First-principles data

Calculations on Ge6SiC3 (Cm) with PBE+D3(BJ) yield a D(E) averaged from about 0.4 eV below to about 0.4 eV above EF of 0.078 states/eV per atom. With LDA, we obtain for Ga_Sn (next to 3 Ge and 1 Si) in SnGeSi (P3m1) (12.5% Ga) a D(E) averaged from about 0.4 eV below to about 0.4 eV above EF of 0.113 states/eV per atom. Calculations on SnGe4 (Cm) with r2SCAN yield a D(E) averaged from about 0.4 eV below to about 0.4 eV above EF of 0.034 states/eV per atom. With PBEsol, we obtain for Sb_Ni in nickel cobalt sulfide (NiCo2S4) (I41/amd) (1 in 4) a D(E) averaged from about 0.4 eV below to about 0.4 eV above EF of 0.475 states/eV per atom. With PBEsol, we obtain for neutral Nb_Ge in niobium digermanide (NbGe2) (P3212) (27-atom cell) (remark: doubtful: the average over energy may be far from the value at the Fermi level itself, and can even change the other way) a D(E) averaged from about 0.4 eV below to about 0.4 eV above EF of 0.399 states/eV per atom. With PBEsol, we obtain for face-centered cubic cobalt a D(E) averaged from about 0.4 eV below to about 0.4 eV above EF of 1.144 states/eV per atom, a spin polarization near EF of -61.61 % and a largest atomic spin magnetic moment of 1.611 μ_B. As measured, Co (cubic close-packed (fcc), nanocrystalline, Fm-3m) has an ordered moment of 1.8 μB (film, 21.6 nm, for Co, 300 K, SQUID magnetometry). With PBE+D3(BJ), we obtain for Cl_Se (site 3 of 4) in MoTaSe2Te2 (P1) (1 in 8) (remark: doubtful) a D(E) averaged from about 0.4 eV below to about 0.4 eV above EF of 0.435 states/eV per atom. Calculations on Ge_Si in Li2Si (R-3m) (1 in 8) with PBEsol yield a D(E) averaged from about 0.4 eV below to about 0.4 eV above EF of 0.187 states/eV per atom. With LDA, we obtain for Zr substituting for Sc in ScTe (P63/mmc) (25% Zr) a D(E) averaged from about 0.4 eV below to about 0.4 eV above EF of 0.646 states/eV per atom. With r2SCAN, we obtain for PbHCl (P63/mmc) a D(E) averaged from about 0.4 eV below to about 0.4 eV above EF of 0.079 states/eV per atom. With PBEsol, we obtain for neutral C_i in TaSiC2 (P63mc) (32-atom cell) a D(E) averaged from about 0.4 eV below to about 0.4 eV above EF of 0.330 states/eV per atom. Calculations on Pd substituting for Al in B2 ScAl (Pm-3m) (1 in 16) with RPBE yield a D(E) averaged from about 0.4 eV below to about 0.4 eV above EF of 0.569 states/eV per atom. Calculations on TaW7 (P-4m2) with LDA yield a D(E) averaged from about 0.4 eV below to about 0.4 eV above EF of 0.465 states/eV per atom. With AM05, we obtain for Al6NbTa (C2/m) a D(E) averaged from about 0.4 eV below to about 0.4 eV above EF of 0.165 states/eV per atom. With TPSS, we obtain for silicon carbide (SiC) (P21) a D(E) averaged from about 0.4 eV below to about 0.4 eV above EF of 0.162 states/eV per atom. Calculations on NbZrCN (P4/mmm) (under +3.6% of biaxial strain in the (001) plane (on the ordered crystal's own axes)) with PBEsol yield a D(E) averaged from about 0.4 eV below to about 0.4 eV above EF of 0.377 states/eV per atom. With PBEsol, we obtain for Zn substituting for Al (next to 3 Al, 3 Cu, 3 Ni and 1 Pt) in PtNiCuAl3 (R3m) (1 in 12) a D(E) averaged from about 0.4 eV below to about 0.4 eV above EF of 0.514 states/eV per atom. With AM05, we obtain for Ga_Si in Zr2SiGe (Pmn21) (25% Ga) a D(E) averaged from about 0.4 eV below to about 0.4 eV above EF of 0.339 states/eV per atom. With PBE, we obtain for neutral In_i in AlIn6 (C2/m) (35-atom cell) a D(E) averaged from about 0.4 eV below to about 0.4 eV above EF of 0.443 states/eV per atom. Calculations on NbWS4 (Pmma) with r²SCAN+D3(BJ) yield a D(E) averaged from about 0.4 eV below to about 0.4 eV above EF of 0.437 states/eV per atom. With LDA, we obtain for barium (Ba) (Im-3m) a D(E) averaged from about 0.4 eV below to about 0.4 eV above EF of 1.339 states/eV per atom, a GH of 6.73 GPa, a Young's modulus (Voigt–Reuss–Hill average) of 16.61 GPa, an elastic constant C11 of 14.09 GPa, an elastic constant C12 of 8.61 GPa and an elastic constant C44 of 12.07 GPa. Measurements on it find a shear modulus of 4.9 GPa (bcc), a Young's modulus of 12.85 GPa (bcc (A2), 298 K), a C11 of 12.6 GPa (single crystal), a C12 of 8 GPa (single crystal) and a C44 of 9.5 GPa (single crystal). With r²SCAN+SOC, we obtain for Bi_Ti (site 1 of 2) in Ti3HfN4 (Cmmm) (1 in 12) a D(E) averaged from about 0.4 eV below to about 0.4 eV above EF of 0.422 states/eV per atom. Calculations on PtIr6 (Immm) with PBEsol yield a D(E) averaged from about 0.4 eV below to about 0.4 eV above EF of 1.003 states/eV per atom. With LDA, we obtain for Al_Sn (next to 4 Sn) in Sn3Si7 (I-4m2) (6.67% Al) a D(E) averaged from about 0.4 eV below to about 0.4 eV above EF of 0.149 states/eV per atom. With PBEsol, we obtain for C_N in In2Ca4N (I41/amd) (1 in 4) a D(E) averaged from about 0.4 eV below to about 0.4 eV above EF of 0.414 states/eV per atom. With optB86b-vdW, we obtain for Ti3NbO8 (Cmmm) a D(E) averaged from about 0.4 eV below to about 0.4 eV above EF of 0.494 states/eV per atom. Calculations on Ga_W in WTaTe4 (P-6m2) (1 in 4) with rev-vdW-DF2 yield a D(E) averaged from about 0.4 eV below to about 0.4 eV above EF of 0.640 states/eV per atom. With PBEsol, we obtain for B substituting for N (next to 5 Hf and 1 V) in Hf3VN4 (Cmmm) (1 in 16) (remark: doubtful) a D(E) averaged from about 0.4 eV below to about 0.4 eV above EF of 0.378 states/eV per atom, a total magnetic moment per cell of 2.499 μ_B and a largest atomic spin magnetic moment of 1.119 μ_B. Calculations on S_N in Hf2CN (P4/mmm) (25% S) with PBE yield a D(E) averaged from about 0.4 eV below to about 0.4 eV above EF of 0.251 states/eV per atom. With WC, we obtain for Pb_Na in Pd3NaO4 (Pm-3n) (1 in 4) a D(E) averaged from about 0.4 eV below to about 0.4 eV above EF of 0.373 states/eV per atom. With PBEsol, we obtain for Ni4MoTi (F-43m) a D(E) averaged from about 0.4 eV below to about 0.4 eV above EF of 1.432 states/eV per atom, a spin polarization near EF of -1.97 % and a largest atomic spin magnetic moment of 0.554 μ_B. Calculations on a neutral Ge vacancy in Si4GeC3 (P-43m) (64-atom cell) with r²SCAN+D3(BJ) (remark: doubtful: the average over energy may be far from the value at the Fermi level itself, and can even change the other way) yield a D(E) averaged from about 0.4 eV below to about 0.4 eV above EF of 0.043 states/eV per atom.